Calculated properties

At the DFT-r2SCAN level, Hf4NH5 (space group R3m) shows a K_0 of 175 GPa. At the DFT-r2SCAN level, monoclinic Fe2AlSi3 (space group P2_1/c) shows a K_0 of 156 GPa. According to DFT-r2SCAN, orthorhombic ScRu2Ge2 (space group Pbcm) has a K_0 of 179 GPa. At the DFT-r2SCAN level, rhombohedral NaY4BiTe4 (space group R-3m) shows a K_0 of 45 GPa. According to DFT-r2SCAN, ReB2-type MnB2 has a K_0 of 262 GPa. As measured, MnB2 (P6/mmm) has a bulk modulus of 169.9 GPa (powder, X-ray diffraction in a diamond anvil cell). According to DFT-r2SCAN, Zn2HfMo4N8 (space group P2/m) has a K_0 of 270 GPa. At the DFT-r2SCAN level, Mg2Mo3O8 (space group P63mc) shows a K_0 of 180 GPa. At the DFT-r2SCAN level, monoclinic Li2BaW2O8 (space group P2_1/c) shows a K_0 of 23 GPa.